crystal & symmetry & case & functional & result & experimental value \\
\hline
AgGa2AsSe2 & I-4m2 & - & r²SCANh & average volume per atom 24.1 Å^3/atom & - \\
famatinite-type Cu$_{3}$SbSe$_{4}$ & - & - & r²SCAN+rVV10 & density 5.85 g/cm^3; energy above the convex hull of competing phases 2 meV atom⁻¹; cohesion energy 3.47 eV per atom; DOS(E$_{F}$) 0.23 per eV per atom & density 6 g/cm³ (298 K, pycnometric) \\
monoclinic barium zinc gallium fluoride BaZnGaF$_{7}$ & P2$_{1}$/c, no. 14 & - & DFT (r2SCAN) & magnetization M 0.00 Bohr magnetons per atom & - \\
tetragonal intermetallic MnCo$_{5}$Ga$_{4}$ & P4/mmm, no. 123 & - & DFT (r2SCAN) & average volume per atom 11.7 Å^3/atom & - \\
h-BN-type zinc oxide & - & - & r²SCAN+rVV10 & average volume per atom 11.2 Å^3/atom & ZnO (P63mc): volume 11.80 Å³/atom (diffraction) \\
Gd12Nb3SbO28 & C2/m & - & hybrid DFT (HSE06) & computed band gap 4.33 eV & - \\
tetragonal Ag$_{2}$GaBSe$_{4}$ & I$\bar{4}$, no. 82 & - & r²SCAN+rVV10 & average volume per atom 21.6 Å^3/atom & - \\
orthorhombic intermetallic BaGaBi$_{2}$ & Cccm, no. 66 & - & HSE06 with spin-orbit coupling & E$_{g}$(HSE06) − E$_{g}$(HSE06+SOC) 0.00 eV & - \\
trigonal BaTiTeO$_{6}$ & P$\bar{3}$1c, no. 163 & - & DFT (r2SCAN) & weighted surface energy of the Wulff shape 0.78 J/m²; flatness of the crystal's equilibrium form 1.14; elongation of the Wulff polyhedron 1; sphericity of the equilibrium crystal shape 0.92; energy of formation for a particle 5 nanometres in size -2.357 eV per atom & - \\
NdAu2Ge2 & I4/mmm & (103) surface plane & DFT (r2SCAN) & WF 4.17 eV & - \\
Mg7Hg4Zn4SnS16 & I-4 & - & r²SCANh & average volume per atom 23.1 Å^3/atom & - \\
Ti2ZnN & P63/mmc & (20-21) surface & DFT (r2SCAN) & γ$_{surf}$ 1.93 J/m² & - \\